First-principles data

formula  space group  case  method  remark  result  measured
NiMn₂  P4/nmm  -  MACE-MPA-0 (machine-learned potential)  without LO-TO splitting  highest-frequency Γ mode without LO–TO splitting 216 cm^-1  -
GaCuO₂  Cmc2₁  at 7.5 GPa  PET-OMat-S (machine-learned potential)  -  average volume per atom 11.3 A^3/atom  GaCuO2 (R-3m) at ambient pressure: volume = 11.32 Å³/atom (diffraction)